YSe in I4/mmm, no. 139, chlorine on the selenium site, -2.4% (001) epitaxial strain, dopant fraction 1/16 / r2SCAN / density of states N(E) averaged over approximately EF ± 0.4 eV: 0.471 states/eV per atom
YScGaN3 in P3m1, no. 156, neutral nitrogen interstitial, -3% biaxial (0001) strain, 24-atom supercell, elemental reference states / WC (remark: doubtful: it includes the strain energy of another functional's geometry) / E_f: 2.98 eV
TiNi2Al in Fm-3m, no. 225, (1 1 0) surface, 4.2 Å thick film / PBE / surface energy γ: 1.83 J m⁻²
CuFe in R-3m, no. 166 / PBEsol / lattice constant a: 2.486 Å / cell length c: 12.62 Å / crystal density: 8.803 g/cm^3 / average nearest-neighbor distance ⟨dNN⟩: 2.486 Å / shortest interatomic contact: 2.486 Å
Nb / PBE / density of states N(E) averaged over approximately EF ± 0.4 eV: 1.377 states/eV per atom / isotropically averaged Drude plasma energy: 9.103 eV / direction-averaged ρλ: 3.953 10⁻¹⁶ Ω m² [experiment: plasma energy = 7.91 eV (from infrared Drude fit, optical), product of resistivity and mean free path = 3.7 10⁻¹⁶ Ω m² (the empirical constant of Goodman and Kuhn)]
zinc-blende BP in F-43m, (110) surface, 6.4 Å film / PBE (remark: doubtful: it includes the strain energy of another functional's geometry) / surface energy γ: 1.95 J m⁻²
ordered GaSe0.875S0.125 in P3m1, no. 156, arsenic on the selenium site (site 4 of 7), with 4.76% arsenic / PBE+D3(BJ) (remark: doubtful) / total spin magnetic moment of the cell: 0.123 Bohr magnetons / maximum atom-resolved spin moment: 0.020 Bohr magnetons
Sn5Ge11 in Pmm2, Ga substituting for Sn (site 1 of 3), 1 in 10 / r2SCAN / ΔE_sub: -0.06 eV